{"formula": "LaC₈", "sg": "P6/mmm", "case": "(101̄1) facet, 6.3 Å film", "xc": "DFT-LDA", "computed band gap [eV]": 0.00}
{"formula": "AlAg₅", "sg": "P3̄m1", "case": "(112̄0) facet, 8.7 Å film", "xc": "DFT (r2SCAN)", "remark": "doubtful", "N(E) within ~0.2 eV of E_F [states/eV per atom]": 0.362}
{"formula": "Ga₄AlP₂As₃", "sg": "Cm", "xc": "hybrid DFT (HSE06)", "remark": "doubtful: it includes the strain energy of another functional's geometry", "excess enthalpy over a mechanical mixture of Imm2 Al₅P₂As₃ and Imm2 Ga₅P₂As₃ [meV per atom]": -2.204}
{"formula": "Pt₂La₃Si₄", "sg": "C2/m", "case": "(110) facet, 7.8 Å film", "xc": "DFT (r2SCAN)", "average nearest-neighbor distance [Å]": 2.566, "extent of the slab's atomic coordinates along the surface normal [Å]": 6.199, "smallest interatomic separation [Å]": 2.340}
{"formula": "ZnRhIrSi", "sg": "F4̄3m", "case": "neutral silicon-on-iridium antisite defect (Si_Ir), 64-atom cell", "xc": "OFR2", "N(E) within ~0.4 eV of E_F [states/eV per atom]": 0.449}
{"formula": "antiperovskite InSc₃N", "case": "germanium-for-indium substitution (Ge_In), 1 in 7", "xc": "DFT (PBEsol)", "N(E) within ~0.4 eV of E_F [states/eV per atom]": 0.469}
{"formula": "CaLaRh2", "sg": "P4/mmm", "case": "neutral Rh-on-La antisite, 32-atom cell, from the pure elements", "xc": "hybrid DFT (HSE06)", "remark": "doubtful: it includes the strain energy of another functional's geometry", "ΔE_f [eV]": 3.22}
{"formula": "antiferrodistortive TiSrO₃", "case": "bismuth-for-strontium substitution (Bi_Sr), 1 in 8", "xc": "hybrid DFT (HSE06)", "computed widest gap in the density of states around E_F [eV]": 3.404, "computed electronic gap between occupied and empty levels [eV]": 0.000, "measured": "undoped TiSrO3 (perovskite, I4/mcm): band gap 3.22 eV (single crystal, 8 K, photoluminescence)"}